Simulation summary

According to MACE-MPA-0 (machine-learned potential), AcScTeO₆ (space group #149) has a single-crystal elastic constant C44 of 52.98 GPa, a Poisson's ratio (Hill) of 0.306, an aggregate compressional wave velocity VP of 5.557 km s⁻¹, a vt (polycrystal) of 2.935 km s⁻¹ and a θD from the mean sound velocity of 395.1 K. According to PET-OMat-S (machine-learned potential), TiTaNb₂C₃ (space group #160) has a single-crystal elastic constant C44 of 67.86 GPa, a Poisson's ratio (Hill) of 0.310, an aggregate compressional wave velocity VP of 6.514 km s⁻¹, a vt (polycrystal) of 3.420 km s⁻¹ and a θD from the mean sound velocity of 493.2 K. According to Stillinger-Weber (force field), Cd3Zn2Se2Te3 (space group R3m) has a single-crystal elastic constant C44 of 22.07 GPa, a Poisson's ratio (Hill) of 0.296, an aggregate compressional wave velocity VP of 3.789 km s⁻¹, a vt (polycrystal) of 2.040 km s⁻¹ and a θD from the mean sound velocity of 220.3 K. According to DFT (PBEsol), MgZrCo₂ (space group #225) has a single-crystal elastic constant C44 of 79.14 GPa, a Poisson's ratio (Hill) of 0.288, an aggregate compressional wave velocity VP of 5.919 km s⁻¹, a vt (polycrystal) of 3.231 km s⁻¹ and a θD from the mean sound velocity of 444.0 K. According to PET-OMat-S (machine-learned potential), VCr₂Mn₃ (space group #123) has a single-crystal elastic constant C44 of 95.18 GPa, a Poisson's ratio (Hill) of 0.279, an aggregate compressional wave velocity VP of 6.551 km s⁻¹, a vt (polycrystal) of 3.628 km s⁻¹ and a θD from the mean sound velocity of 534.9 K. According to HSE06 hybrid DFT, MgAl2SnAs4 (space group I-42m) has a single-crystal elastic constant C44 of 43.86 GPa, a Poisson's ratio (Hill) of 0.279, an aggregate compressional wave velocity VP of 5.159 km s⁻¹, a vt (polycrystal) of 2.855 km s⁻¹ and a θD from the mean sound velocity of 323.8 K. According to PET-OMAD-S (machine-learned potential), CuGa₄Al (space group #140) has a single-crystal elastic constant C44 of 14.45 GPa and a Poisson's ratio (Hill) of 0.353. According to r2SCAN meta-GGA, Fe₂MnGeN (space group #140) (remark: not the ground state; doubtful) has a single-crystal elastic constant C44 of 4.88 GPa, a Poisson's ratio (Hill) of 0.417, an aggregate compressional wave velocity VP of 5.158 km s⁻¹, a vt (polycrystal) of 1.944 km s⁻¹ and a θD from the mean sound velocity of 288.9 K. According to r2SCAN meta-GGA, tetragonal potassium azide has a single-crystal elastic constant C44 of 11.36 GPa, a Poisson's ratio (Hill) of 0.259, an aggregate compressional wave velocity VP of 4.614 km s⁻¹, a vt (polycrystal) of 2.630 km s⁻¹ and a θD from the mean sound velocity of 343.6 K. In experiments on it, the C44 is 8.8 GPa (ultrasonic). At the PET-OMat-S (machine-learned potential) level, Sc₃CoAu₂ (space group #123) shows a single-crystal elastic constant C44 of 49.77 GPa and a Poisson's ratio (Hill) of 0.332. According to PET-OMat-S (machine-learned potential), Ru₂Co₃Ni₅ (space group #156) has a single-crystal elastic constant C44 of 78.93 GPa and a Poisson's ratio (Hill) of 0.308. At the r2SCAN meta-GGA level, MnRh₅Cu₂ (space group #139) (remark: doubtful) shows a single-crystal elastic constant C44 of 135.6 GPa, a Poisson's ratio (Hill) of 0.308, an aggregate compressional wave velocity VP of 5.562 km s⁻¹, a vt (polycrystal) of 2.930 km s⁻¹ and a θD from the mean sound velocity of 412.5 K.